Calculated properties

When MoNiRu₂ (P-6m2, No. 187) is calculated with PET-OMAD-S (machine-learned potential), the volume per atom is 13 Å³/atom.

When rock-salt CdTe (Fm-3m, No. 225) is calculated with PBE, the volume per atom is 29 Å³/atom. Measurements on CdTe (F-43m) find a volume of 34.01 Å³/atom (diffraction).